Formula & Space group & System & Method & Remark & V/N [A^3/atom] & measured \\
\hline
NbSnS3Se & P3m1 & - & PBE+D3(BJ) & - & 21.2 & - \\
hexagonal Sn3Al & P-6m2, #187 & - & SevenNet-l3i5 (machine-learned potential) & doubtful: it relaxed to a cell whose proportions differ from the given one's by over 8% & 25.2 & - \\
orthorhombic KYSn2O6 & Amm2, #38 & initial space group Cm & MACE-MPA-0 (machine-learned potential) & - & 13.7 & - \\
trigonal InGaAl2P4 & P3m1, #156 & +1.5% biaxial strain parallel to (0001) & PBEsol & - & 22.0 & - \\
tetragonal InGa4As5 & I-4m2, #119 & -1% biaxial strain parallel to (110) & PBEsol & - & 23.5 & - \\
rocksalt titanium nitride & - & uniaxially strained by +1% along [110] & PBE & - & 9.7 & unstrained TiN (Fm-3m): volume 9.49 Å³/atom (diffraction) \\
monoclinic In3Ga2AlN6 & Cm, #8 & - & PBE & - & 13.8 & - \\
4H-germanium carbide & P63mc, #186 & -1% biaxial strain parallel to (0001) & r2SCAN & - & 11.7 & - \\
tetragonal Ba3ZrSn2O9 & P4/mmm, #123 & - & MACE-MPA-0 (machine-learned potential) & - & 14.9 & - \\
tetragonal MoOS & P4/nmm, #129 & - & r2SCAN+rVV10 & - & 13.9 & - \\
cubic B4PN3 & P-43m, #215 & - & AM05 & - & 7.3 & - \\
tetragonal W3Al5 & P4/mmm, #123 & - & EAM (force field) & - & 17.2 & - \\
CaCr4O8 & R-3m & - & CHGNet 0.3.0 (machine-learned potential) & - & 12.9 & - \\
2H-tungsten diselenide & - & pressure: 3 GPa & PBE+D3(BJ) & - & 18.9 & WSe2 (P63/mmc) at ambient pressure: volume 20.15 Å³/atom (diffraction) \\
α-tin monoxide & P4/nmm, #129 & - & PBE+D3(BJ) & - & 17.5 & volume 17.48 Å³/atom (diffraction) \\
tetragonal MnFe2Ni3 & P4/mmm, #123 & - & PET-OMat-S (machine-learned potential) & - & 11.3 & - \\
Li2TaNbO6 & R3 & - & WC & - & 10.6 & - \\
TaNbMo2P4 & P3m1 & - & PBE & - & 15.3 & - \\
hexagonal WCr3N4 & P-6m2, #187 & -1.6% biaxial strain parallel to (11-20) & PBE & doubtful & 8.6 & - \\
RuCoPtSi6 & Imm2 & - & PET-OMat-S (machine-learned potential) & doubtful: it relaxed to a cell whose proportions differ from the given one's by over 8% & 14.5 & - \\
orthorhombic Ni4SiGe3 & Pmn21, #31 & uniaxially strained by +1.5% along [001] & PBEsol & - & 12.9 & - \\
trigonal copper aluminum ditelluride (CuAlTe2) & P3m1, #156 & pressure: 6 GPa & LDA & - & 24.7 & - \\
rhombohedral GeSn3C4 & R3m, #160 & - & PBEsol & - & 15.3 & - \\
ScInN2 & P4/mmm & -2% uniaxial strain along [110] & SevenNet-l3i5+D3(BJ) (machine-learned potential) & - & 11.9 & - \\
monoclinic TaPtS2Se2 & C2/m, #12 & - & LDA & - & 19.6 & - \\
rhombohedral Na2SiMoO6 & R-3, #148 & - & PET-OMAD-S (machine-learned potential) & - & 9.9 & - \\
tetragonal In2PAs & P-4m2, #115 & - & PET-OMAD-S (machine-learned potential) & - & 26.8 & - \\
orthorhombic Fe3Co & Cmmm, #65 & uniaxially strained by +3% along [010] & PBE & - & 11.7 & - \\
orthorhombic WNbO4 & Cmmm, #65 & - & MACE-MPA-0 (machine-learned potential) & doubtful: it relaxed to a cell whose proportions differ from the given one's by over 8% & 12.6 & - \\
tetragonal LaSc & P4/mmm, #123 & -1% biaxial strain parallel to (001) & PET-OMat-S (machine-learned potential) & - & 30.3 & - \\
tetragonal RuCuAg & I4mm, #107 & - & PBEsol & - & 13.8 & - \\
rhombohedral In4S3Se3 & R32, #155 & -1.2% biaxial strain parallel to (10-10) & PBE & - & 24.5 & - \\